DFT results

| Formula | Space group | System | experimental value | Theory | Remark | Result |
|---|---|---|---|---|---|---|
| kotulskite (PdTe) | P63/mmc | - | volume = 21.17 Å³/atom (diffraction) | r²SCAN | - | mean atomic volume 21.7 Å3/atom |
| K2PdC2 | P-3m1 | - | smallest direct gap = 2.55 eV (powder, diffuse reflectance) | revPBE | - | calculated Eg (direct) 1.481 eV |
| vacancy-ordered double perovskite Cs2SnCl6 | Fm-3m | - | volume = 30.77 Å³/atom (diffraction) | optB88-vdW | - | mean atomic volume 30.9 Å3/atom |
| antifluorite Li2Te | - | - | volume = 22.93 Å³/atom (diffraction) | PBEsol+D3(BJ) | - | mean atomic volume 21.2 Å3/atom |
| ordered CdTe0.75S0.25 | P-43m, #215 | - | - | r²SCAN | doubtful: it includes the strain energy of another functional's geometry | ΔH_mix relative to CdTe (F-43m) and CdS (F-43m) 27.22 meV per atom |
| PtTe (platinum telluride) | P-6m2, #187 | with the lattice vectors of ZrTe | - | r²SCAN | - | near-Fermi-level density of states (DOS, window half-width ≈ 0.2 eV) 0.676 states/eV per atom; average electron speed at the Fermi level 5.138 10⁵ m/s; Drude plasma energy ħω_p averaged over directions 5.950 eV; free-carrier plasma energy in the ab plane 5.684 eV; free-carrier plasma energy in the c direction 6.449 eV; direction-averaged ρλ 9.567 10⁻¹⁶ Ω m² |
| wurtzite CdSe | - | - | formation enthalpy = -146.8 kJ/mol (α, 298.15 K, Knudsen/torsion effusion) | rSCAN | - | formation enthalpy -0.75 eV atom⁻¹ |
| body-centered tetragonal In | - | under an applied pressure of 0.5 GPa | In (I4/mmm) at ambient pressure: volume = 25.49 Å³/atom (diffraction) | r²SCAN | - | mean atomic volume 26.0 Å3/atom |
| fluorite-type PtAl2 | - | - | volume = 17.20 Å³/atom (diffraction) | PET-OMAD-S (machine-learned potential) | - | mean atomic volume 17.1 Å3/atom |
| YTaO4 | I41/amd | - | YTaO4 (C2/c): band gap = 5.0 eV (transmittance) | GGA-PBE | - | calculated Eg (direct) 4.447 eV |
| ZrHfCN | P4/mmm, #123 | - | - | PET-OMat-S (machine-learned potential) | - | C44 148.5 GPa; Poisson's ratio νH in the Hill approximation 0.216; speed of sound (longitudinal, polycrystalline) 6.795 km/s; polycrystalline shear wave velocity 4.088 km/s; θD from elastic constants 582.4 K |
| B3N2As | I-4m2 | -1.6% biaxial strain in the (001) plane | - | GGA-PBEsol | - | K0 280 GPa |